According to AM05, InSb2Se4Br (C2/m) has a calculated energy gap of 1.03 eV. As measured, InSb2Se4Br (C2/m) has a band gap of 1.35 eV (UV-vis diffuse reflectance).
According to MACE-MPA-0 (a learned potential that was trained on PBE), at its own relaxed structure and not DFT's, monoclinic B₂S₃ has a volume per atom of 24.8 Å³/atom. In experiments on it, the volume is 20.04 Å³/atom (diffraction).